DFT results

formula	space group	case	method	remark	result	lab value
metacinnabar (mercuric sulfide)	-	substitutional Li impurity at the Hg site, 1 out of 16	r2SCAN	-	lattice constant a 5.896 Å; mean dopant–neighbour distance over the 4 closest atoms 2.423 Å; relative change in mean atomic volume -2.041 %	-
In₂GaAlSb₄	Cm, No. 8	-	PET-OMAD-S (machine-learned potential)	-	formation enthalpy -0.1 eV atom⁻¹	-
LuYIr₆BC₃	P-6m2, No. 187	-	SevenNet-l3i5 (machine-learned potential)	doubtful: the cell and its end members may not have kept one structure	alloy formation enthalpy from the P6/mmm parent compounds LuYIr₆B₄ and LuYIr₆C₄ 13.67 meV atom⁻¹	-
Mg3CdCu8	P-4m2	neutral Mg vacancy (next to 12 Cu and 4 Mg), 24-atom cell, from the pure elements	PET-OMAD-S (machine-learned potential)	-	E_form 1.8 eV	-
Na2PdI2Br4	I4/mmm	-	r2SCAN	-	density ρ 4.112 g/cm^3; mean nearest-neighbour distance 2.818 Å; lattice constant a 8.202 Å; unit-cell parameter c 8.713 Å; average distance d_avg from Na to the 8 nearest atoms 3.654 Å	-
Ge₂CO₂	I-4m2, No. 119	nanosheet, 1-layer	PBEsol+D3(BJ)	-	E_vac − E_VBM 7.5 eV	-
SiSn	Cm, No. 8	(010) slab, hydrogen-terminated film, 4.2 Å thick	AM05	-	E_vac − E_VBM 4.8 eV	-
GdLaO₃	P3m1, No. 156	(11-20) slab, 3.8 Å thick	PBEsol	-	largest local magnetic moment (spin contribution) 6.768 Bohr magnetons	-
MoGeSi	I4mm, No. 107	-	PBE	-	elastic stiffness constant C33 383.9 GPa; elastic stiffness constant C44 161.5 GPa	-
Si2CGe	P3m1	Sn substituting for Ge, 1 in 9	r2SCAN	-	lattice constant a 3.460 Å; unit-cell parameter c 5.951 Å; mean dopant–neighbour distance over the 4 closest atoms 2.437 Å; relative change in mean atomic volume 1.470 %	-
PtNi₂	P2/m, No. 10	(001) slab, 12.5 Å thick	PBEsol	-	specific surface energy 1.8 J/m^2	-
rutile vanadium dioxide	P4₂/mnm, No. 136	(100) slab, 11.5 Å thick	PBE	-	work function 5.8 eV	VO2 (P21/c): work function = 4.81 eV
indium	Im-3m, No. 229	(111) slab, 7.7 Å thick	PET-OMAD-S (machine-learned potential)	-	specific surface energy 0.5 J/m^2	In (I4/mmm): mean surface energy = 0.6 J/m²
SnSiGe₂	R3m, No. 160	-	PBE	-	density of states N(E) averaged over approximately E_F ± 0.2 eV 0.035 states/eV per atom	-
cubic cadmium telluride	-	-	PBE	-	V/N 36 Å^3/atom	volume = 34.01 Å³/atom (diffraction)
B2 LuAu	-	(110) slab, 7.4 Å thick	r2SCAN	-	calculated band gap 0.0 eV	bulk LuAu (CsCl type, Pm-3m): band gap = 0 eV (a metal, no gap)
SnCdSeTe	R3m, No. 160	-	PBEsol	doubtful: it includes the strain energy of another functional's geometry	formation enthalpy -0.3 eV atom⁻¹	-
InGaTe₅	I-4, No. 82	(100) slab, 11.9 Å thick	PBEsol	-	E_vac − E_CBM 4.4 eV	-
ScHf3	P63/mmc	(10-10) surface, 11.1 Å film	rVV10	-	density of states N(E) averaged over approximately E_F ± 0.2 eV 1.175 states/eV per atom	-
LaAg₂	Imma, No. 74	(110) slab, 8.0 Å thick	r2SCAN+SOC	-	density of states N(E) averaged over approximately E_F ± 0.2 eV 0.836 states/eV per atom	-
FeCoNi	I4mm, No. 107	(100) slab, 3.7 Å thick	LDA	-	work function 4.2 eV	-
In3AlO6	R3	neutral In vacancy (site 2 of 3), 40-atom cell, from the pure elements	PBE	-	E_form 7.4 eV	-
LaZnSbO	P4/nmm	neutral Zn vacancy, 32-atom cell, from the pure elements	PET-OMAD-S+D3(BJ) (machine-learned potential)	-	E_form 0.6 eV	-
TaNbP₂O₁₀	P4mm, No. 99	-	MACE-MPA-0 (machine-learned potential)	-	arithmetic mean of the Voigt and Reuss shear moduli 59.58 GPa; E_Hill 149.4 GPa; highest zone-center phonon frequency of the computed cell 1111 cm⁻¹; alloy formation enthalpy from the P4/nmm parent compounds NbPO₅ and TaPO₅ 2.643 meV atom⁻¹; ν (Hill average) 0.254; longitudinal wave velocity of the polycrystalline aggregate 6.201 km/s	-
vacancy-ordered double perovskite cesium hexachlorostannate(IV)	Fm-3m, No. 225	-	HSE06@PBE	-	calculated band gap 4.0 eV	band gap = 3.9 eV (vacancy-ordered double perovskite)
Mg2Zn4Se3Te3	P3m1	neutral Se vacancy (site 2 of 3), 36-atom cell, from the pure elements	PBEsol	-	E_form 3.1 eV	-
dicobalt boride	I4/mcm, No. 140	-	LDA	-	net magnetization 0.5 μ_B/atom	saturation moment per atom = 0.507 μB (Al2Cu type, bulk magnetic measurements)
BiSbTe₃	P2/m, No. 10	nanosheet, 1-layer	PBEsol+D3	-	E_vac − E_CBM 4.3 eV	-
HfZrN2	Pmmn	(001) surface, 16.5 Å film	PBE	-	density of states N(E) averaged over approximately E_F ± 0.2 eV 0.338 states/eV per atom	-
BaLa₂ZrO₆	P2₁/c, No. 14	(001) slab, 6.0 Å thick	HSE06@PBE	-	E_vac − E_CBM 1.6 eV	-
HfSe2	P-3m1	neutral Hf vacancy, under -1.5% of biaxial strain in the (0001) plane, 27-atom cell	PBE+D3(BJ)	-	mean outward NN displacement Δr around the defect 0.043 Å; maximum change in position of a host atom 0.053 Å	-
NbMoN₂	P-6m2, No. 187	substitutional In impurity at the Mo site, 1 out of 9	PBEsol	-	substitutional energy 2.1 eV	-